First-principles data

crystal  symmetry  system  method  remark  result  measured
ZrSiSe4  I41/amd, #141  -  PBEsol  doubtful  static dielectric constant 19.9  -
B2 AgLi  -  keeping the AgZn lattice  PBEsol  -  computed band gap 0.00 eV  -
BaMg2Si2O7  C2/c  +2% uniaxial strain along [100]  r²SCAN  -  volume 13.3 Å³ per atom  unstrained BaMg2Si2O7 (C2/c): volume 13.19 Å³/atom (diffraction)
intermetallic CsRbMg2Bi2  P4mm, #99  -  PBEsol  -  lattice constant a 4.966 Å; lattice constant c 8.860 Å; density 5.206 g/cm³; mean distance to the nearest neighbour 3.258 Å  -
Sc4Te3Se  Cmmm  -  PBEsol  -  volume 23.2 Å³ per atom  -
rubidium lithium zirconium fluoride RbLiZrF6  P312, #149  -  r2SCANh  -  volume 17.0 Å³ per atom  -
CuP2MoSe6  C2/c  -  optPBE-vdW  -  largest spin moment on one atom 2.163 μB  -
CaSn2Bi2  P63/mmc  -  LDA  -  volume 35.3 Å³ per atom  -